Calculations on a 2D sheet of InGaS₂ (#160) (3L) with PBE+D3(BJ) yield an average nearest-neighbor distance of 2.446 Å, a height difference Δz between the highest and lowest atoms of 20.74 Å and an average layer spacing d_avg of 7.901 Å.

Calculations on the (001) surface of LiFeO2 (I41/amd) (6.1 Å film) with GGA-PBEsol yield a total magnetic moment per atom of 1.01 μ_B/atom.

Calculations on the (010) surface of Co2Si (Pnma) (5.6 Å film) with GGA-PBE yield an average nearest-neighbor distance of 2.311 Å, a distance between the top and bottom atomic planes of the slab of 3.885 Å and a shortest nearest-neighbor distance of 2.281 Å.

Calculations on Hf₂Zr₂N₃(112̄0) (#160) (slab thickness = 6.4 Å) with GGA-PBE yield a surface energy γ of 2.25 J/m².

With SevenNet-0 (machine-learned potential), we obtain for a neutral O-site vacancy (4-fold site) in Zr₃TiO₈ (#121) (24-atom supercell, referenced to the pure elements) a defect formation energy of 5.51 eV.

In the lab, CuRhO2 (R-3m) shows a volume of 11.71 Å³/atom (diffraction). With GGA-PBE, we obtain for delafossite CuRhO₂ a cell volume per atom of 12.1 Å3/atom.

With GGA-PBEsol, we obtain for an Al substitutional on Si (site 2 of 2) in 4H-SiC (#186) (site fraction 1/16) an energy of substitution of 1.79 eV.

With GGA-PBEsol, we obtain for neutral C in an interstitial position in body-centered cubic Li (54-atom supercell, referenced to the pure elements) (remark: doubtful: it includes the strain energy of another functional's geometry) a defect formation energy of 1.78 eV.

With GGA-PBE, we obtain for the (11-20) surface of HfNbN2 (P-6m2) (9.1 Å film) a calculated energy gap of 0.00 eV.

Experimentally, AuGa2 (Fm-3m) has a volume of 18.57 Å³/atom (diffraction). With GGA-PBE, we obtain for AuGa₂ (#225) a cell volume per atom of 19.9 Å3/atom.

Calculations on LiHg₃(0001) (#194) (slab thickness = 4.8 Å) with GGA-PBEsol (remark: doubtful) yield a vacuum work function of 3.98 eV.

Calculations on CsSrGa₄H₄ (#10) with GGA-PBEsol yield an electronic density of states near the Fermi level (within about 0.4 eV) of 0.179 states/eV per atom.

With GGA-PBE, we obtain for a film with its surfaces parallel to the (101̄0) planes of Hf (ca. 11 Å thick) a calculated energy gap of 0.00 eV.

With WC, we obtain for Co₂C(100) (#58) (slab thickness = 8.6 Å) a total magnetic moment per atom of 0.28 μ_B/atom.

Calculations on Sn₂GeSi(112̄0) (#160) (film thickness: 6.4 Å, termination: H) with optB86b-vdW yield a valence band maximum below the vacuum level of 4.81 eV.

Calculations on the (010) surface of MgPbS2 (Pmmn) (14.2 Å film) with r2SCAN meta-GGA yield an average nearest-neighbor distance of 2.655 Å, a distance between the top and bottom atomic planes of the slab of 11.46 Å and a shortest nearest-neighbor distance of 2.581 Å.

Calculations on TiVO₄ (#65) with DFT-LDA yield an electronic density of states near the Fermi level (within about 0.2 eV) of 0.480 states/eV per atom, a degree of spin polarisation around E_F of 91.78 % and a largest atomic spin magnetic moment of 0.860 Bohr magnetons.

As measured, Bi2Se2Te (R-3m) has a = 4.183, c = 29.137 Å (tetradymite-type) and a density of 7.94 g/cm³ (skippenite, calculated from X-ray cell). Calculations on skippenite (Bi2Se2Te) (R-3m) with PBE+D3(BJ) yield a lattice constant a of 4.231 Å, a c-axis lattice parameter of 28.83 Å, a density of 7.841 g/cm³, an average nearest-neighbor distance of 2.947 Å and an average layer spacing d_avg of 9.610 Å.

With PW91, we obtain for the (11-20) surface of SrCaF4 (R-3m) (7.9 Å film) a conduction band minimum below the vacuum level of 1.15 eV.

Calculations on a 2D sheet of TiSnS₄ (#10) (2L) with PBE+D3(BJ) yield a cleavage energy of 0.42 J/m².

With MACE-MPA-0 (machine-learned potential), we obtain for Al₃PAsSb (#156) a Hill-averaged shear modulus G_H of 31.43 GPa, an E_Hill of 82.34 GPa, an elastic stiffness constant C11 of 118.8 GPa, an elastic stiffness constant C12 of 49.20 GPa, an elastic stiffness constant C13 of 45.55 GPa and an elastic stiffness constant C33 of 131.6 GPa.

With PET-OMat-S (machine-learned potential), we obtain for SiGe₄C (#8) a Hill-averaged shear modulus G_H of 34.04 GPa, an E_Hill of 86.31 GPa, a frequency of the highest optical mode at Γ in the computed cell of 769.2 cm-1, a Hill-averaged Poisson ratio of 0.268, a longitudinal wave speed c_L in a polycrystal of 4.786 km/s and an aggregate shear-wave velocity V_S of 2.695 km/s.

With HSE06 hybrid DFT, we obtain for a neutral S antisite on the Mo site (next to 3 S and 3 Se) in Mo₂SSe₃ (#156) (24-atom host supercell) a calculated widest gap in the density of states around E_F of 0.416 eV, a calculated ε(lowest unoccupied) − ε(highest occupied) of 0.416 eV, a M_tot per cell of 2 Bohr magnetons and a largest atomic spin magnetic moment of 0.258 Bohr magnetons.

With WC, we obtain for a neutral Li interstitial in LiCrSSe (#160) (28-atom host supercell) a M_tot per cell of 21.96 Bohr magnetons and a largest atomic spin magnetic moment of 2.880 Bohr magnetons.